First-principles data

Task: estimate the r²SCAN result for Zr<sub>5</sub>Pd<sub>3</sub> (Pmmm).
Answer: electron population outside the atomic regions per formula unit 0.41

Q: What does r²SCAN give for ScPtCuAu (I-4m2)?
A: The size of the Au NMR quadrupolar coupling C<sub>Q</sub> is 151 MHz and the maximum gold nuclear quadrupole resonance (NQR) frequency is 75.4 MHz.

Q: What does r²SCAN give for Cu<sub>2</sub>MgMnS<sub>4</sub> (I-42m)?
A: The square root of the c-axis mean-square displacement (MSD) of S at 298 K is 0.114 Å and the r.m.s. amplitude of thermal vibration of S transverse to the c-axis at T = 298 K is 0.115 Å.

Q: What does r²SCAN give for ScPtSi<sub>2</sub> (Cmcm)?
A: The electric field gradient V<sub>zz</sub> at Pt is -15.0 ×10²¹ V/m² and the asymmetry parameter η of the Pt EFG tensor is 0.06.

Q: What does r²SCAN give for Cs<sub>2</sub>CrH<sub>5</sub> (P4/mmm)?
A: The Néel point is 36 K, the MFA critical temperature T<sub>c</sub> is 160 K, the Curie-Weiss temperature θ<sub>CW</sub> is -172 K, the magnon bandwidth is 26 meV, the maximum magnon velocity v<sub>max</sub> is 15 km/s and the slowest magnon speed is 3.4 km/s.

Task: estimate the r2SCAN+rVV10 result for KRuBr5 (P-1).
Answer: hole effective mass at 8 degrees from the direction perpendicular to the bc plane 12 m0, hole mass along an axis tilted 14° from [01−1] 17 m0 and hole mass along an axis tilted 26° from [011] 26 m0

Q: What does r²SCAN give for Mg(IO<sub>3</sub>)<sub>2</sub> (P2<sub>1</sub>)?
A: The electron polaron mass is 3.3 m0 and the effective mass of the hole polaron is 18 m0.

Q: What does r2SCAN+rVV10 give for CuCdCl<sub>4</sub>·4H<sub>2</sub>O (P-1)?
A: The √⟨u_a²⟩ of Cl at 298 K is 0.137 Å, the root-mean-square displacement of chlorine atoms along b at 298 K is 0.158 Å and the square root of the c-axis mean-square displacement (MSD) of Cl at 298 K is 0.135 Å.

Task: estimate the HSE06 result for O substituting for Sb in ZnSnSbAs (Cc).
Answer: (1-/1+) level relative to the valence band maximum 0.25 eV and (1-/1+) level's depth below the conduction band minimum 0.26 eV

Task: estimate the r2SCAN shifted to the HSE06 gap result for NaFeAs (P4/nmm).
Answer: index of refraction at 589 nm for light polarized perpendicular to the c-axis 4.76 and index of refraction for c-polarized light (589 nm) 3.21

Q: What does r2SCAN + SOC give for CsPbVBr6 (C2)?
A: The orbital moment μ<sub>L</sub> of V for spins parallel to [1 0 0.03] is -0.036 Bohr magnetons and the m<sub>orb</sub>(V) for M ∥ b is -0.037 Bohr magnetons.

Task: estimate the r2SCAN+rVV10 result for Sr<sub>2</sub>Au<sub>2</sub>Bi (Immm).
Answer: size of the Au NMR quadrupolar coupling C<sub>Q</sub> 461 MHz and maximum gold nuclear quadrupole resonance (NQR) frequency 239 MHz

Q: What does r2SCAN with HSE06 band edges give for V on Nb's site in Sr2AlNbO6 (Fm-3m) (in the growth that favours it most)?
A: The E<sub>f</sub>(q = +2, E<sub>F</sub> = E<sub>VBM</sub>) is 0.01 eV, the E<sub>f</sub>(q = +1, E<sub>F</sub> = E<sub>VBM</sub>) is 0.25 eV, the E<sub>f</sub>(q = 0, E<sub>F</sub> = E<sub>VBM</sub>) is 0.89 eV, the E<sub>f</sub>(q = -1, E<sub>F</sub> = E<sub>VBM</sub>) is 3.66 eV, the E<sub>f</sub>(q = -2, E<sub>F</sub> = E<sub>VBM</sub>) is 7.24 eV and the E<sub>f</sub>(q = -3, E<sub>F</sub> = E<sub>VBM</sub>) is 11.98 eV.

Task: estimate the r2SCAN with HSE06 band edges result for an In interstitial in In<sub>2</sub>TiO<sub>5</sub> (Pnma) (in the growth environment that most promotes this defect) (remark: further charges may be stable).
Answer: E<sub>f</sub>(q = +1, E<sub>F</sub> = E<sub>VBM</sub>) 1.06 eV

Q: What does r²SCAN give for a neutral Ge vacancy in wurtzstannite Cu<sub>2</sub>HgGeS<sub>4</sub> (Ge-rich conditions) (remark: ends as Cu on Ge's site beside a vacancy of Cu)?
A: The E<sub>f</sub> is 1.91 eV.

Task: estimate the GW (G0W0@r2SCAN) result for La<sub>4</sub>O<sub>4</sub>Se<sub>3</sub> (Amm2).
Answer: computed direct band gap 2.66 eV, computed electronic band gap E<sub>g</sub> with SOC included 2.61 eV and computed smallest direct gap including spin–orbit coupling (SOC) 2.64 eV
Experimentally, La4O4Se3 (Amm2) has a band gap of 1.89 eV (diffuse reflectance) and an optical gap of 1.9 eV (roughly, at an unstated temperature, by diffuse reflectance).